Simulation summary

- tetragonal InRh5Ta4 (P4/mmm): r2SCAN+rVV10+SOC (remark: doubtful: it includes the strain energy of another functional's geometry) formation energy -0.51 eV per atom
- cubic LaO (I-43m): TM (remark: doubtful: it includes the strain energy of another functional's geometry) formation energy -2.84 eV per atom
- AlB2-type VB2: DFT (PBEsol) mean atomic volume 7.7 Å³/atom; vs experiment: volume = 7.82 Å³/atom (diffraction)
- Hf2CrRh (P4/mmm), (110) surface, 6.8 Å film: DFT (PBEsol) net magnetization 0.55 Bohr magnetons per atom
- tetragonal ScGe2TaO8 (I-4): HSE06 hybrid DFT cell length a 4.789 Å, c-axis length 10.40 Å
- monoclinic Al4Sc4GaYN10 (C2): PET-MAD-S 1.6+D3(BJ) (machine-learned potential) formation energy -1.67 eV per atom
- orthorhombic NiCo2Rb2S4 (Fmmm), neutral vacancy on the Ni sublattice, supercell size: 36 atoms, reference: pure elements: r2SCAN+rVV10 formation energy E_f 1.72 eV
- triclinic Ta3As (P1), neutral C interstitial, As-rich limit, 32-atom supercell: rev-vdW-DF2 (remark: doubtful: it includes the strain energy of another functional's geometry) formation energy E_f 0.55 eV